Computed values

orthorhombic MgO₅Zr₂ (space group Cmcm) was studied in r2SCAN meta-GGA, where its density equals 4.416 g/cm³, its mean distance to the nearest neighbour equals 2.027 Å, its lattice constant a equals 3.975 Å, its lattice constant b equals 10.38 Å, its lattice constant c equals 10.46 Å and its mean distance from the Zr site to its 6 nearest neighbours equals 2.108 Å.

Within DFT (PBEsol), orthorhombic AgNaO (space group Cmme) is found to have a density of 5.372 g/cm³, a mean distance to the nearest neighbour of 2.174 Å, a lattice constant a of 5.608 Å, a lattice constant b of 6.122 Å, a lattice constant c of 5.289 Å and a mean distance from the O site to its 2 nearest neighbours of 2.086 Å.

In experiments on LaRuSi3 (I4mm), a = 4.263, c = 9.944 Å (BaNiSn3-type tetragonal, powder X-ray diffraction). Within r2SCAN meta-GGA, LaRuSi3 (space group I4mm) is found to have a density of 5.944 g/cm³, a mean distance to the nearest neighbour of 2.521 Å, a lattice constant a of 4.260 Å, a lattice constant c of 9.985 Å and a mean distance from the Ru site to its 5 nearest neighbours of 2.373 Å.

Within DFT (PBEsol), triclinic HgNa₂S₃SeSn (space group P1) is found to have a density of 4.084 g/cm³, a mean distance to the nearest neighbour of 2.525 Å, a lattice constant a of 6.461 Å, a lattice constant b of 6.527 Å, a lattice constant c of 6.891 Å and a mean distance from Se to its 4 nearest neighbours of 2.740 Å.

Within r2SCAN meta-GGA, orthorhombic Cd₂GaNaS₂Se₂ (space group Fmm2) is found to have a density of 4.326 g/cm³, a mean distance to the nearest neighbour of 2.440 Å, a lattice constant a of 8.704 Å, a lattice constant b of 8.863 Å, a lattice constant c of 10.74 Å and a mean distance from S to its 4 nearest neighbours of 2.538 Å.

Within r2SCAN meta-GGA, ScPdCu (space group Cmcm) is found to have a density of 7.306 g/cm³, a mean distance to the nearest neighbour of 2.643 Å, a lattice constant a of 4.262 Å, a lattice constant b of 8.961 Å, a lattice constant c of 5.117 Å and a mean distance from the Pd site to its 11 nearest neighbours of 2.770 Å.

rhombohedral C₂HfNb₂ (space group R3̄m) was studied in r2SCAN meta-GGA, where its density equals 9.587 g/cm³, its mean distance to the nearest neighbour equals 2.213 Å, its lattice constant a equals 3.192 Å, its lattice constant c equals 22.87 Å and its mean distance from the Nb site to its 3 nearest neighbours equals 2.188 Å.

triclinic BrClI₄ (space group P1) was studied in r2SCAN+D3(BJ), where its density equals 4.221 g/cm³, its mean distance to the nearest neighbour equals 2.680 Å, its lattice constant a equals 7.218 Å, its lattice constant b equals 7.367 Å, its lattice constant c equals 9.635 Å and its mean distance from Br to its nearest neighbour equals 2.653 Å.

orthorhombic Cd₂MgTe₄Zn (space group Amm2) was studied in r2SCAN meta-GGA, where its density equals 5.168 g/cm³, its mean distance to the nearest neighbour equals 2.735 Å, its lattice constant a equals 4.537 Å, its lattice constant b equals 9.098 Å, its lattice constant c equals 12.84 Å and its mean distance from the Te site to its 4 nearest neighbours equals 2.783 Å.

Within r2SCAN meta-GGA, LaNiGe3 (space group I4mm) is found to have a density of 7.342 g/cm³, a mean distance to the nearest neighbour of 2.540 Å and a mean distance from Ni to its 5 nearest neighbours of 2.383 Å.

Within DFT (PBEsol), Ta2Nb3WC4 (space group Pm) is found to have a density of 11.69 g/cm³, a mean distance to the nearest neighbour of 2.161 Å, a lattice constant a of 5.386 Å, a lattice constant b of 3.107 Å, a lattice constant c of 7.625 Å and a β of the conventional cell of 103.7 °.

Within r2SCAN meta-GGA, trigonal AlO₃Si (space group P3̄1m) is found to have a density of 3.032 g/cm³, a mean distance to the nearest neighbour of 1.787 Å, a lattice constant a of 4.601 Å, a lattice constant c of 6.158 Å and a mean distance from Al to its 3 nearest neighbours of 1.839 Å.